Volume: calculated and measured

C3H14AgClN6OS3 (P-1): calculated: r2SCAN+rVV10 10.82 Å³/atom | experiment: 11.14 Å³/atom (100 K, diffraction)
C8H5ClN2O6 (P-1): calculated: rVV10 11 Å³/atom; r2SCAN+rVV10 10.79 Å³/atom; r2SCAN+D3(BJ) 10.83 Å³/atom | experiment: 11.34 Å³/atom (93 K, diffraction)
cotunnite (PbCl2): calculated: DFT-HSE06 27.59 Å³/atom; HSEsol 25.77 Å³/atom; DFT-PBE 28.21 Å³/atom; rev-vdW-DF2 26.18 Å³/atom; DFT (LDA) 24.22 Å³/atom | experiment: 25.91 Å³/atom (diffraction)
C6H10N20O6 (P-1): calculated: r2SCAN+rVV10 9.51 Å³/atom | experiment: 9.89 Å³/atom (173 K, diffraction)
Sm2GeB2O8 (Pbcn): calculated: DFT-r2SCAN 10.9 Å³/atom | experiment: 10.91 Å³/atom (293 K, diffraction)
Cs2MnSe2 (Ibam): calculated: r2SCAN+rVV10 35.6 Å³/atom; DFT-PBE 37.22 Å³/atom; DFT-PBEsol 35.4 Å³/atom; MACE-MPA-0 (machine-learned potential) 37.47 Å³/atom; DFT-r2SCAN 36.76 Å³/atom | experiment: 36.33 Å³/atom (diffraction)
AuPb3 (I-42m): calculated: DFT-PBEsol 26.53 Å³/atom; EAM (force field) 27.51 Å³/atom; r2SCAN+rVV10 26.85 Å³/atom; PET-OMAD-S (machine-learned potential) 26.53 Å³/atom; DFT-r2SCAN 27.5 Å³/atom | experiment: 26.27 Å³/atom (diffraction)
CsAgNpS3 (Cmcm): calculated: DFT-PBEsol 26.12 Å³/atom; r2SCAN+rVV10 27.04 Å³/atom; DFT-r2SCAN 27.88 Å³/atom; PET-OMat-S (machine-learned potential) 28.16 Å³/atom | experiment: 26.86 Å³/atom (100 K, diffraction)
Np3Tl (Pm-3m): calculated: DFT-PBEsol 23.12 Å³/atom; HISS 30.59 Å³/atom; DFT-HSE06 29.86 Å³/atom; PET-OMat-S (machine-learned potential) 25.31 Å³/atom; DFT-r2SCAN 26.71 Å³/atom | experiment: 26.16 Å³/atom (diffraction)
CaNb2O4 (Pbcm): calculated: PBE0 12.44 Å³/atom; r2SCAN+rVV10 12.46 Å³/atom; DFT-HSE06 12.47 Å³/atom; DFT-r2SCAN 12.56 Å³/atom; DFT-PBEsol 12.37 Å³/atom | experiment: 12.55 Å³/atom (diffraction)
FeWCl5 (C2/c): calculated: r2SCAN+U+rVV10 23.25 Å³/atom | experiment: 22.21 Å³/atom (298 K, diffraction)
GdScS3 (Pnma): calculated: DFT-r2SCAN 21.57 Å³/atom; DFT-PBEsol 20.71 Å³/atom; DFT-HSE06 21.53 Å³/atom; DFT (LDA) 20.1 Å³/atom; PBE0 21.52 Å³/atom | experiment: 21.24 Å³/atom (diffraction)